Computed values

With r²SCAN, we obtain for Ag2ReO4 [P3m1] a cell volume per atom of 18 Å³/atom.
Calculations on 1T-Sc2CCl2 with r2SCAN+rVV10 yield a cell volume per atom of 18 Å³/atom.
With GGA-PBE, we obtain for RhZr5Sb3 [P63/mcm] a cell volume per atom of 21 Å³/atom.
With r2SCAN+rVV10, we obtain for CuTeCl [Pm] a cell volume per atom of 24 Å³/atom.
Measurements on AgI (P6mm) find a volume of 34.45 Å³/atom (diffraction). With r²SCAN, we obtain for AgI [Pnma] a cell volume per atom of 34 Å³/atom.
In experiments on BaSe (Fm-3m), the volume is 35.94 Å³/atom (diffraction). With r2SCAN+rVV10, we obtain for rocksalt BaSe a cell volume per atom of 36 Å³/atom.
Calculations on Co3Li5O8 [R-3m] with r²SCAN yield a cell volume per atom of 8 Å³/atom.
With r2SCAN+rVV10, we obtain for PbRbCl3 [P63] a cell volume per atom of 37 Å³/atom.
With r²SCAN, we obtain for Tl4CsF5 [C2/m] a cell volume per atom of 25 Å³/atom.
With r2SCAN+U, we obtain for Mn2F5 [Immm] a cell volume per atom of 14 Å³/atom.
Calculations on Be5B2F16 [P-4] with r²SCAN yield a cell volume per atom of 19 Å³/atom.
With r2SCAN+rVV10, we obtain for KPo [P63/mmc] a cell volume per atom of 44 Å³/atom.
Calculations on RbLuC2O6 [P21/m] with PBE0 yield a cell volume per atom of 14 Å³/atom.
Calculations on VLiH4 [P4/mmm] with r²SCAN yield a cell volume per atom of 7 Å³/atom.
Calculations on MnLi4NH3 [Pmmn] with r2SCAN+rVV10 yield a cell volume per atom of 9 Å³/atom.
As measured, GaLiCs2F6 (P-3m1) has a volume of 17.20 Å³/atom (diffraction). Calculations on GaLiCs2F6 [P-3m1] with r2SCAN+rVV10 yield a cell volume per atom of 16 Å³/atom.